Computed values

According to DFT-HSE06, CrIr2Ni9 (P4/mmm, no. 123) (remark: doubtful) has a cell volume per atom of 12.0 Å³/atom.

Measurements on Pd3Pb (Pm-3m) find a volume of 16.16 Å³/atom (diffraction). At the DFT-r2SCAN level, Pd3Pb (Pm-3m, no. 221) shows a cell volume per atom of 17.0 Å³/atom.

According to DFT-PBEsol, NiPt3Te4 (Fmmm, no. 69) has a cell volume per atom of 25.3 Å³/atom.

At the DFT-HSE06 level, BeHg6Te7 (R3, no. 146) shows a cell volume per atom of 32.9 Å³/atom.

According to MACE-MPA-0 (machine-learned potential), Hf3Zr2N4 (C2/m, no. 12) has a cell volume per atom of 13.2 Å³/atom.

According to rVV10, V2Pt2S6TeSe (P1, no. 1) (FM spin arrangement) has a cell volume per atom of 20.4 Å³/atom.

At the MS-PBEl level, Li2TlNbO4 (I-42m) shows a cell volume per atom of 14.6 Å³/atom.

According to SevenNet-0+D3(BJ) (machine-learned potential), SrGdF5 (P4/mmm, no. 123) has a cell volume per atom of 13.6 Å³/atom.

According to DFT-PBEsol, Co2Pd2Ni3 (Cm) has a cell volume per atom of 11.7 Å³/atom.

According to DFT-r2SCAN, BaMoWO6 (P-31m, no. 162) has a cell volume per atom of 15.5 Å³/atom.

According to DFT-HSE06, SrTa2As2O11 (Cm) has a cell volume per atom of 14.8 Å³/atom.

Experiment gives BeI2 (Ibam) a volume of 34.29 Å³/atom (diffraction). At the PET-OMAD-S+D3(BJ) (machine-learned potential) level, α-BeI2 (Ibam) shows a cell volume per atom of 30.0 Å³/atom.

At the SevenNet-0 (machine-learned potential) level, Cu3IrIn8 (Pm-3m, no. 221) (pressurized to 3 GPa) shows a cell volume per atom of 21.0 Å³/atom.

At the PET-OMat-S (machine-learned potential) level, Fe3Co2 (P-3m1) (-1.5% biaxial strain in the (0001) plane) shows a cell volume per atom of 12.5 Å³/atom.

At the DFT-PBEsol level, Lu2NiAl4Si2 (I4/mmm, no. 139) shows a cell volume per atom of 16.9 Å³/atom.

According to MACE-MPA-0 (machine-learned potential), NiCdC6N6 (Fm-3m, no. 225) has a cell volume per atom of 21.8 Å³/atom.